crystal; symmetry; case; functional; remark; result; measured
TaW2; I4/mmm; -; DFT (PBEsol); -; "elastic constant C13 192.5 GPa; elastic constant C33 455.2 GPa; elastic constant C44 123.2 GPa; Poisson's ratio (Hill average) 0.303; longitudinal speed of sound in a polycrystal 4.950 km/s; transverse speed of sound in a polycrystal 2.632 km/s"; -
NaTlS2; R-3m, no. 166; -; MACE-MPA-0+D3(BJ) (machine-learned potential); -; volume 21.8 Å³ per atom; -
YMg; Pm-3m; on the lattice of YIr; DFT-LDA; -; "density of states within about 0.2 eV of the Fermi level 0.763 states/eV per atom; mean Fermi velocity 3.782 10⁵ m/s"; -
tetragonal GeO2; -; under biaxial strain of +1.5% in the (001) plane; PET-OMat-S+D3(BJ) (machine-learned potential); -; "energy relative to the unstrained cell 4.344 meV/atom; mean in-plane stress, positive in tension 4.628 GPa"; -
NaCl-type CsF; -; -; HSE06@PBE; -; calculated band gap 7.49 eV; band gap = 9.9 eV (rocksalt)
CaPd2Si2; I4/mmm; -; DFT (PBEsol); -; resistivity times mean free path, ρλ (along c) 11.71 10⁻¹⁶ Ω m²; -
cubic BAs; F-43m; at 5 GPa; DFT (PBEsol); without LO-TO splitting; top optical phonon 716 cm⁻¹; BAs (zinc blende, F-43m) at ambient pressure: highest zone-centre phonon = 697.7 cm⁻¹ (single crystal, Raman spectroscopy)
Ag; -; under biaxial strain of -0.75% in the (001) plane; DFT-LDA; -; "resistivity times mean free path, ρλ (in the basal plane) 8.243 10⁻¹⁶ Ω m²; resistivity times mean free path, ρλ (along c) 8.164 10⁻¹⁶ Ω m²; energy relative to the unstrained cell 0.426 meV/atom; mean in-plane stress, positive in tension -0.782 GPa"; -
hexagonal HfB2; -; -; DFT (PBEsol); -; "density of states within about 0.4 eV of the Fermi level 0.088 states/eV per atom; shear modulus (Hill average) 253.5 GPa; Young's modulus (Hill average) 577.2 GPa; elastic constant C11 622.8 GPa; elastic constant C12 69.41 GPa; elastic constant C13 136.3 GPa"; shear modulus = 223 GPa (ceramic), Young's modulus = 480 GPa (hexagonal)
alpha-Sn; Fd-3m, no. 227; under biaxial strain of +3% in the (001) plane; DFT (PBEsol); -; volume 35.9 Å³ per atom; unstrained Sn (Fd-3m): volume = 34.19 Å³/atom (diffraction)
Hf2MoNbN4; I-4m2; -; r2SCAN meta-GGA; -; "density 11.32 g/cm³; mean distance to the nearest neighbour 2.205 Å; lattice constant a 4.466 Å; lattice constant c 8.852 Å; mean distance from the Mo site to its 6 nearest neighbours 2.234 Å"; -
RhAl3; Pm-3m, no. 221; -; rev-vdW-DF2; -; density of states within about 0.2 eV of the Fermi level 0.314 states/eV per atom; -
rock-salt ScSb; Fm-3m; -; r2SCAN meta-GGA; -; bulk modulus 71 GPa; bulk modulus = 58 GPa (powder, synchrotron X-ray diffraction under pressure)
CaMg2As2; P-3m1, no. 164; -; r2SCAN meta-GGA; -; hole mass (harmonic mean over directions) 0.287 m_e; -
CaBe2P2; P-3m1, no. 164; -; r2SCAN+D3(BJ); -; hole mass (harmonic mean over directions) 0.274 m_e; -
Zn2SiO4; Fd-3m; -; r2SCAN meta-GGA; -; hole mass (harmonic mean over directions) 1.137 m_e; -